DFT results

Bi4Ge3O12 (I-43d) by B3LYP => K$_0$ 44 GPa
magnesite (MgCO$_3$) (R-3c) by vdW-DF-cx => K$_0$ 108 GPa [lab value: bulk modulus = 117 GPa]
HfB2O5 (P21/c) by AM05 => K$_0$ 230 GPa [lab value: bulk modulus = 223 GPa (single crystal, synchrotron single-crystal X-ray diffraction in a diamond anvil cell)]
rock-salt RbCl (Fm-3m), on the r2SCAN+rVV10 structure by RPA => K$_0$ 19 GPa [lab value: bulk modulus = 15.6 GPa (NaCl structure, 298 K, adiabatic)]
scheelite LiYF$_4$ by PBE0 => K$_0$ 85 GPa [lab value: bulk modulus = 81 GPa]
spinel MnFe$_2$O$_4$ (Fd-3m) by revPBE => K$_0$ 142 GPa [lab value: bulk modulus = 185 GPa (spinel)]
scheelite-type CaMoO4 (I41/a) by LDA => K$_0$ 95 GPa [lab value: bulk modulus = 81.92 GPa (293 K, adiabatic, Hill average from single-crystal elastic constants)]
Co3O4 (Fd-3m) by PBE => K$_0$ 206 GPa [lab value: bulk modulus = 190.5 GPa (polycrystal, 295 K, resonant ultrasound spectroscopy)]